Q: What does PET-MAD-S 1.6 (machine-learned potential) give for CaMgTe₂ (P3m1) (biaxial ε_∥ = +2.4%, (0001) plane)?
A: The cell volume per atom is 39.5 Å³ per atom.

Q: What does GFN1-xTB (tight binding) give for In₄P₃Sb (Cm)?
A: The cell volume per atom is 28.2 Å³ per atom.

Task: estimate the DFT-PBE result for TaMo (Cmmm) (biaxial ε_∥ = +2.25%, (100) plane).
Answer: N(E) within ~0.2 eV of E_F 0.759 states/eV per atom, ⟨v_F⟩ 6.278 10⁵ m/s, strain energy per atom 19.13 meV/atom and average in-plane stress (σ_xx + σ_yy)/2 (tensile > 0) 7.764 GPa

Task: estimate the HSE06@PBE result for W2SSe3 (P2/m) (-1% biaxial strain in the (001) plane).
Answer: theoretical band gap 1.26 eV

Task: estimate the DFT-r2SCAN result for CaMg₃ (Fm3̄m).
Answer: N(E) within ~0.2 eV of E_F 0.494 states/eV per atom and ⟨v_F⟩ 6.832 10⁵ m/s

Task: estimate the DFT-PBE result for Al2AsSb (P-4m2).
Answer: formation energy from the elements -0.29 eV/atom

Task: estimate the LAK result for InAl₂P₃ (P3m1).
Answer: cell volume per atom 22.6 Å³ per atom

Q: What does HSE03 give for SbVO₄ (Cmmm)?
A: The total magnetic moment per atom is 0.33 μ_B/atom.

Q: What does DFT-PBEsol give for alpha-CsSnBr₃?
A: The VRH Poisson's ratio is 0.310, the polycrystalline longitudinal sound velocity is 2.878 km/s, the polycrystalline shear wave velocity is 1.511 km/s, the Debye temperature Θ_D from the average sound velocity is 149.5 K and the directionally averaged hole effective mass (harmonic mean) is 0.040 m0.

Q: What does MACE-MPA-0 (machine-learned potential) give for Cd2SeTe (P3m1) (at 8 GPa)?
A: The cell volume per atom is 28.7 Å³ per atom.

Q: What does WC give for a sheet of CrBr3 (+1% biaxial strain in its plane)?
A: The E_vac − E_CBM is 4.88 eV.

Task: estimate the DFT-PBEsol result for ScCoSi (Pnma) ([100] axis strained uniaxially by -2.25%).
Answer: strain energy per atom 3.952 meV/atom and uniaxial stress (tension positive) -4.090 GPa

Task: estimate the WC result for an atomically thin sheet of PtTe₂.
Answer: E_vac − E_VBM 4.83 eV

Q: What does MS2 give for W2Re2SSe7 (P3m1)?
A: The theoretical band gap is 0.00 eV.

In the lab, Ge2Sb2Te5 (amorphous) shows an optical gap of 0.7 eV (Tauc gap, r = 2, approximate, Tauc plot).
Q: What does HSE03 give for Ge₂Sb₂Te₅ (P1̄) (P1̄ configuration, 50% heteroatomic pairs)?
A: The theoretical band gap is 0.40 eV.

Task: estimate the LAK result for TaVO₅ (I4mm) (remark: doubtful: it includes the strain energy of another functional's geometry).
Answer: formation energy from the elements -2.67 eV/atom

Task: estimate the DFT-r2SCAN result for Ac₂ZnSn (Fm3̄m) (biaxial ε_∥ = +0.5%, (001) plane).
Answer: N(E) within ~0.2 eV of E_F 0.784 states/eV per atom, ⟨v_F⟩ 4.025 10⁵ m/s, strain energy per atom 0.277 meV/atom and average in-plane stress (σ_xx + σ_yy)/2 (tensile > 0) 0.259 GPa

Task: estimate the rSCAN result for TaNbCN (P3m1).
Answer: N(E) within ~0.2 eV of E_F 0.388 states/eV per atom and ⟨v_F⟩ 4.674 10⁵ m/s

Experiment gives ThSi2 (P6/mmm) a volume of 20.38 Å³/atom (diffraction).
Q: What does DFT-r2SCAN give for ThSi₂ (P6/mmm)?
A: The cell volume per atom is 20.4 Å³ per atom.

Q: What does optB88-vdW give for AgIn₃ (I4/mmm) (remark: doubtful: it includes the strain energy of another functional's geometry)?
A: The formation energy from the elements is 0.09 eV/atom.

Q: What does SevenNet-l3i5 (machine-learned potential) give for Mn₃Pd (Pm3̄m) (remark: not the ground state)?
A: The formation energy from the elements is 0.14 eV/atom.

Q: What does revPBE give for AgAl (P4/mmm) (on the lattice of AgIn)?
A: The theoretical band gap is 0.00 eV.

Task: estimate the DFT-PBEsol result for NaCl-type MgSe.
Answer: cell volume per atom 20.2 Å³ per atom

Q: What does DFT-PBEsol give for AuIn (P3m1)?
A: The N(E) within ~0.2 eV of E_F is 0.410 states/eV per atom.

Task: estimate the DFT-r2SCAN result for NaBaBi (P6̄2m) (biaxial ε_∥ = +2.25%, (0001) plane).
Answer: theoretical minimum vertical band gap 0.674 eV

Task: estimate the DFT-PBEsol result for In₃O₄I (P4/mmm).
Answer: cell volume per atom 16.5 Å³ per atom

Task: estimate the SevenNet-l3i5 (machine-learned potential) result for Cu₄AlGa₃O₈ (P3̄m1) (remark: without LO-TO splitting).
Answer: highest-frequency Γ mode without LO–TO splitting 751 cm⁻¹

Q: What does PET-OMAD-S (machine-learned potential) give for orthorhombic Ni₃Sb ([001] axis strained uniaxially by +2%)?
A: The strain energy per atom is 2.170 meV/atom and the uniaxial stress (tension positive) is 2.832 GPa.

Q: What does PET-OMat-S+D3(BJ) (machine-learned potential) give for MgZnO₂ (P4/mmm)?
A: The cell volume per atom is 9.7 Å³ per atom.

Task: estimate the PET-OMat-S (machine-learned potential) result for TaRuIrCo (Pmmm) (-1.5% biaxial strain in the (100) plane).
Answer: strain energy per atom 6.999 meV/atom and average in-plane stress (σ_xx + σ_yy)/2 (tensile > 0) -5.565 GPa

Q: What does GFN1-xTB (tight binding) give for Si3CGe2 (Imm2) (-2% uniaxial strain along [010])?
A: The cell volume per atom is 18.1 Å³ per atom.

Task: estimate the PET-OMat-S (machine-learned potential) result for YSc2AlN4 (C2).
Answer: cell volume per atom 11.7 Å³ per atom